InNiRuZr in F-43m, no. 216 / HSE06 / computed bandgap energy 0.0 eV
GaZnNiCo in I-4m2, no. 119 / HSE06 / computed bandgap energy 0.0 eV
Mg2Sc2Pt3 in R-3m / HSE06 / computed bandgap energy 0.0 eV
Pb2Sn2Se2STe in Cm, +1% biaxial strain in the (001) plane / r²SCAN / computed bandgap energy 0.5 eV
Ga2MnSe4 in I-4, no. 82 / HSE06 / computed bandgap energy 2.5 eV [expt.: band gap = 2.67 eV (defective chalcopyrite, single crystal, 0 K, temperature-dependent optical absorption)]
Al3As2Sb in Imm2, no. 44 / DD-RSH-CAM / computed bandgap energy 1.7 eV
Mg3SSe2 in Immm, no. 71 / DD-RSH-CAM / computed bandgap energy 3.2 eV
NaSrBa2 in P4mm, no. 99 / r2SCAN+SOC / computed bandgap energy 0.0 eV
Zr2VSe2S4 in C2/m, no. 12 / rVV10 / computed bandgap energy 0.0 eV
LaSr2SbO6 in C2/m, no. 12 / PBEsol / computed bandgap energy 3.6 eV
AlGaTaTi in Pmmm, no. 47 / PBEsol / computed bandgap energy 0.0 eV
TiGe3O8 in P2/m, no. 10 / HSE06 / computed bandgap energy 3.1 eV
VTi5C3N3 in P3m1, no. 156 / HISS / computed bandgap energy 0.0 eV
ZrCaN2 in R-3m, no. 166, 3 GPa / LC-ωPBE / computed bandgap energy 6.3 eV
SiSe2 in Ibam, no. 72, in the SiS2 lattice / r2SCAN+D3(BJ) / computed bandgap energy 1.7 eV [expt.: unstrained SiSe2 (phase not stated): band gap = 2.4 eV]
Sc2AsPO6 in R3m, no. 160 / DD-RSH-CAM / computed bandgap energy 6.5 eV